Within PBEsol, ZnCdSn2P3As (space group P1) (-1% biaxial strain in the (001) plane) (remark: without LO-TO splitting) is found to have a maximum zone-center phonon frequency (no LO-TO splitting) of 339 cm-1.

Within r2SCAN, magnesium germanium diphosphide (MgGeP<sub>2</sub>) (space group P-4m2, tetragonal) ([100] axis strained by -1.5%, remaining dimensions unchanged) (remark: without LO-TO splitting) is found to have a maximum zone-center phonon frequency (no LO-TO splitting) of 400 cm-1.

Within PET-OMat-S (machine-learned potential), Ta<sub>3</sub>B<sub>4</sub> (space group Immm, orthorhombic) (remark: without LO-TO splitting) is found to have a maximum zone-center phonon frequency (no LO-TO splitting) of 775 cm-1.

Within HISS, Sn<sub>2</sub>Ni<sub>2</sub>ScLa (space group P-3m1, trigonal) (1 GPa) (remark: without LO-TO splitting) is found to have a maximum zone-center phonon frequency (no LO-TO splitting) of 245 cm-1.

Ba2PdAgC (space group P4/mmm) was studied in PBEsol (remark: without LO-TO splitting), where its maximum zone-center phonon frequency (no LO-TO splitting) equals 722 cm-1.

LiK<sub>2</sub>I<sub>2</sub>Br (space group Immm, orthorhombic) was studied in PET-OMat-S (machine-learned potential) (remark: without LO-TO splitting), where its maximum zone-center phonon frequency (no LO-TO splitting) equals 195 cm-1.

Within PBEsol, barium pyroarsenate (Ba<sub>2</sub>As<sub>2</sub>O<sub>7</sub>) (space group Imma, orthorhombic) (remark: without LO-TO splitting) is found to have a maximum zone-center phonon frequency (no LO-TO splitting) of 770 cm-1.

MgCaGe2P4 (space group I-4) was studied in PBEsol (remark: without LO-TO splitting), where its maximum zone-center phonon frequency (no LO-TO splitting) equals 398 cm-1.

Al<sub>2</sub>Cu<sub>3</sub>Ni (space group P-3m1, trigonal) was studied in vdW-DF-cx (remark: without LO-TO splitting), where its maximum zone-center phonon frequency (no LO-TO splitting) equals 332 cm-1.

Within HSE06, AlWMoTi<sub>3</sub> (space group I4/mmm, tetragonal) (remark: without LO-TO splitting) is found to have a maximum zone-center phonon frequency (no LO-TO splitting) of 327 cm-1.

CuAgZn (space group I4mm, tetragonal) was studied in PBEsol (remark: without LO-TO splitting), where its maximum zone-center phonon frequency (no LO-TO splitting) equals 196 cm-1.

Within PBEsol, Sc<sub>2</sub>CdS<sub>4</sub> (space group P-42m, tetragonal) (remark: without LO-TO splitting) is found to have a maximum zone-center phonon frequency (no LO-TO splitting) of 349 cm-1.

Within HSE06, AlB2-type hafnium diboride (space group P6/mmm, hexagonal) (+0.75% (10-10) biaxial strain) (remark: without LO-TO splitting) is found to have a maximum zone-center phonon frequency (no LO-TO splitting) of 832 cm-1.

TiCoMo (space group Imma) was studied in HSE06 (remark: without LO-TO splitting), where its maximum zone-center phonon frequency (no LO-TO splitting) equals 356 cm-1.

Within r2SCAN, PdMo<sub>2</sub>Si<sub>3</sub> (space group Amm2, orthorhombic) (keeping the Mo<sub>2</sub>GeSi<sub>3</sub> lattice) (remark: without LO-TO splitting) is found to have a maximum zone-center phonon frequency (no LO-TO splitting) of 345 cm-1.

VWTiC<sub>3</sub> (space group P3m1, trigonal) was studied in PBEsol (remark: without LO-TO splitting), where its maximum zone-center phonon frequency (no LO-TO splitting) equals 687 cm-1.

AlNiCaSi<sub>2</sub> (space group I-4m2, tetragonal) (keeping the CaPdAlSi<sub>2</sub> lattice) was studied in MACE-MPA-0 (machine-learned potential) (remark: without LO-TO splitting), where its maximum zone-center phonon frequency (no LO-TO splitting) equals 341 cm-1.

Within HSE06, NbOsAs (space group F-43m) (remark: without LO-TO splitting) is found to have a maximum zone-center phonon frequency (no LO-TO splitting) of 225 cm-1.

Within PET-OMat-S (machine-learned potential), Ir<sub>2</sub>HfSc (space group I4/mmm, tetragonal) (remark: without LO-TO splitting) is found to have a maximum zone-center phonon frequency (no LO-TO splitting) of 260 cm-1.

Within SevenNet-l3i5 (machine-learned potential), Ba2CrO4 (space group I4/mmm) (remark: without LO-TO splitting) is found to have a maximum zone-center phonon frequency (no LO-TO splitting) of 454 cm-1.

AlV<sub>3</sub>Nb<sub>2</sub> (space group R-3m, rhombohedral) (-1.2% (11-20) biaxial strain) was studied in PET-OMAD-S (machine-learned potential) (remark: without LO-TO splitting), where its maximum zone-center phonon frequency (no LO-TO splitting) equals 458 cm-1.

ZrMoSe3Te (space group P3m1) (+1% biaxial strain in the (0001) plane, other dimensions held) was studied in r²SCAN+rVV10 (remark: without LO-TO splitting), where its maximum zone-center phonon frequency (no LO-TO splitting) equals 322 cm-1.

Within PET-OMat-S (machine-learned potential), IrPt (space group P4/nmm) (remark: without LO-TO splitting) is found to have a maximum zone-center phonon frequency (no LO-TO splitting) of 195 cm-1.

RhW (space group P4/mmm, tetragonal) was studied in PBEsol (remark: without LO-TO splitting), where its maximum zone-center phonon frequency (no LO-TO splitting) equals 184 cm-1.

AuAgRb<sub>2</sub>Te<sub>2</sub> (space group P-6m2, hexagonal) (keeping the K<sub>2</sub>AgAuTe<sub>2</sub> lattice) was studied in r2SCAN (remark: without LO-TO splitting), where its maximum zone-center phonon frequency (no LO-TO splitting) equals 149 cm-1.

ScLuAs<sub>2</sub>O<sub>8</sub> (space group I-4m2, tetragonal) was studied in PBEsol (remark: without LO-TO splitting), where its maximum zone-center phonon frequency (no LO-TO splitting) equals 883 cm-1.

SeTe2 (space group P1) (-0.5% biaxial strain in the (001) plane) was studied in r²SCAN+D3(BJ) (remark: without LO-TO splitting), where its maximum zone-center phonon frequency (no LO-TO splitting) equals 176 cm-1.

Within PET-MAD-S 1.6 (machine-learned potential), Rb2HgF6 (space group Fm-3m) (remark: without LO-TO splitting) is found to have a maximum zone-center phonon frequency (no LO-TO splitting) of 463 cm-1.

Within PET-MAD-S 1.6+D3(BJ) (machine-learned potential), wurtzite InAs (space group P63mc) (+0.8% uniaxial strain along [0001]) (remark: without LO-TO splitting) is found to have a maximum zone-center phonon frequency (no LO-TO splitting) of 213 cm-1. Experiment gives InAs (P63mc) a highest zone-centre phonon of 217.2 cm⁻¹ (nanostructure, 78 K, Raman scattering).

MgNbCu4 (space group F-43m) was studied in r2SCAN (remark: without LO-TO splitting), where its maximum zone-center phonon frequency (no LO-TO splitting) equals 336 cm-1.

Within PET-OMat-S+D3(BJ) (machine-learned potential), LuScIn2N4 (space group R-3m) (remark: without LO-TO splitting) is found to have a maximum zone-center phonon frequency (no LO-TO splitting) of 585 cm-1.

Within r²SCAN+D3(BJ), NbBrCl (space group P3m1, trigonal) (remark: doubtful: the cells may be in different spin or electronic states, so their differences needn't come from the stated change; without LO-TO splitting) is found to have a maximum zone-center phonon frequency (no LO-TO splitting) of 306 cm-1.